DFT results

MgHf4Nb6Sn4C8 [No. 10] by DFT-r2SCAN => bulk modulus 141 GPa
Ba2Pd [No. 164] by DFT-r2SCAN => net magnetic moment μ 0.00 μ_B/atom
CH2BPS [No. 156] by r2SCAN+rVV10 => ρ 2.03 g cm⁻³, cohesion energy 4.34 eV atom⁻¹
stibnite-type BiSbSe3 by r2SCAN+D4 => elastic shear modulus 14 GPa, Young's modulus E 37 GPa
Co3BeAl2 [No. 123] by DFT-r2SCAN => ρ 6.40 g cm⁻³, energy relative to competing phases 12 meV per atom, cohesion energy 4.60 eV atom⁻¹, DOS(EF) 0.25 per eV per atom
Co10Ge3Si7 [Pmc21], (100) surface by DFT-r2SCAN => r2SCAN molecular adsorption energy of H2O -0.59 eV
In2Ge2S5 [No. 164] by r2SCAN+rVV10 => interlayer slip barrier per unit area 1.86 meV/Å²
La2Rh [No. 62] by DFT-r2SCAN => average volume per atom 32.9 Å3/atom
Ac3Sc2AsS6 [Cmc21] by r2SCAN+rVV10 => bulk modulus 66 GPa
Y25Al6Zr3N24 [P-3m1] by DFT-r2SCAN => ρ 5.54 g cm⁻³, cohesion energy 6.09 eV atom⁻¹, DOS(EF) 0.167 per eV per atom
HfSeS [No. 160] by vdW-DF-cx => enthalpy of formation -1.47 eV atom⁻¹
Fe5Ir4Al [No. 65] by DFT-r2SCAN => enthalpy of formation -0.34 eV atom⁻¹
Sc3SnB5 [No. 187] by DFT-PBEsol => enthalpy of formation -0.80 eV atom⁻¹
AgInV2O7 [No. 5] by DFT-HSE06 => net magnetic moment μ 0.00 μ_B/atom
KZr2In3 [No. 139] by r2SCAN+rVV10 => average volume per atom 30.8 Å3/atom
GdBi10CrGe12Te36 [No. 5] by r2SCAN+rVV10 (remark: the magnetic order is undecided) => net magnetic moment μ 0.17 μ_B/atom
Na4Fe3Ge3O12Cl [P-43n] by r2SCAN+U+rVV10 => elastic shear modulus 17 GPa, Young's modulus E 45 GPa
Ba2PdSi3 [No. 25] by r2SCAN+rVV10 => bulk modulus 64 GPa
ScAu2In [No. 123], (001) slab, slab: large by learned potential, on a structure that it relaxed and DFT didn't => ΔE_H* (MLFF energy and relaxation, not DFT-relaxed) -0.17 eV, ΔE_S* (MLFF energy and relaxation, not DFT-relaxed) -1.11 eV, hydrogen adsorption energy minus sulfur adsorption energy from a machine-learning force field (MLFF), on an MLFF-optimised structure not optimised by DFT 0.94 eV
U5Ge3 [No. 140] by DFT-PBEsol => average volume per atom 19.9 Å3/atom [expt.: U5Ge3 (P63/mcm): volume = 23.05 Å³/atom (diffraction)]
Sc5Ti2Al13 [P4/mmm], (113) surface by DFT-r2SCAN => E_surf 1.36 J m⁻²
Ca47Sc2Al17 [No. 1] by DFT-r2SCAN => net magnetic moment μ 0.00 μ_B/atom
K4MgAl2SiO8 [No. 81] by DFT-r2SCAN => ρ 2.78 g cm⁻³, cohesion energy 5.14 eV atom⁻¹
alpha-FeP4 [P21/c] by DFT-HSE06 => calculated band-gap energy 2.04 eV [expt.: band gap = 0.32 eV (monoclinic, 300 K, thermal gap, twice the resistivity activation energy, resistivity vs temperature)]
La5Ni3Ga2Si3IF [No. 160] by a learned potential, on slabs that it relaxed and DFT didn't => area-weighted surface energy of the Wulff shape (MLIP-relaxed slabs, no DFT relaxation) 0.52 J m⁻², area fraction of the dominant facet family in the Wulff shape (MLIP-relaxed slabs, no DFT relaxation) 71 %, equilibrium crystal shape (ECS) flatness (slabs relaxed by ML potential, not DFT) 4.54, elongation of the Wulff polyhedron based on surface slabs relaxed by a machine-learned force field instead of DFT 1, equilibrium morphology sphericity (slabs optimised by ML potential, not by DFT) 0.63
PbY8Ta3O21 [No. 5] by r2SCANh => calculated band-gap energy 1.76 eV
NaTaN2 [No. 92] by DFT-r2SCAN => net magnetic moment μ 0.00 μ_B/atom
SrAu2F8 [No. 126] by r2SCAN+rVV10 => average volume per atom 14.8 Å3/atom
Sb(N3)3 (antimony triazide) [No. 148], (2-1-13) slab by r2SCAN+rVV10 => E_surf 0.23 J m⁻²
Si2AsH4 [R-3] by r2SCANh => enthalpy of formation -0.02 eV atom⁻¹
Ba3LaRu2Ta2O12 [No. 224] by DFT-r2SCAN => enthalpy of formation -2.80 eV atom⁻¹
Ni2ReTe6 [No. 162] by DFT (LDA) => net magnetic moment μ 0.00 μ_B/atom